With PET-MAD-S 1.6 (machine-learned potential), we obtain for La2Zr2O7 (space group Fd-3m) a mean atomic volume of 14.3 A^3/atom. As measured, it has a volume of 14.26 Å³/atom (diffraction). Calculations on Cd4S3Se (space group P3m1, no. 156) with Stillinger-Weber (force field) yield a mean atomic volume of 25.5 A^3/atom. Calculations on Ti2VCN2 (space group P-3m1, no. 164) (-0.8% uniaxial strain along [0001]) with GFN1-xTB (tight binding) yield a mean atomic volume of 8.8 A^3/atom. With MACE-MPA-0+D3(BJ) (machine-learned potential), we obtain for TlInS3 (space group R3m) (+1% biaxial strain in the (0001) plane) a mean atomic volume of 22.4 A^3/atom. Calculations on TlRbSn2I6 (space group P4/mmm, no. 123) with PET-OMat-S (machine-learned potential) yield a mean atomic volume of 48.8 A^3/atom. Calculations on LuBiAl2O6 (space group Fm-3m, no. 225) with r2SCAN yield a mean atomic volume of 10.3 A^3/atom. With LDA, we obtain for CsAgO (space group I4/mmm, no. 139) (started as I-4m2) a mean atomic volume of 25.2 A^3/atom. Experimentally, CsAgO (I4/mmm) has a volume of 26.96 Å³/atom (diffraction). Calculations on In2PAs (space group Cm, no. 8) with PET-OMat-S (machine-learned potential) yield a mean atomic volume of 28.0 A^3/atom.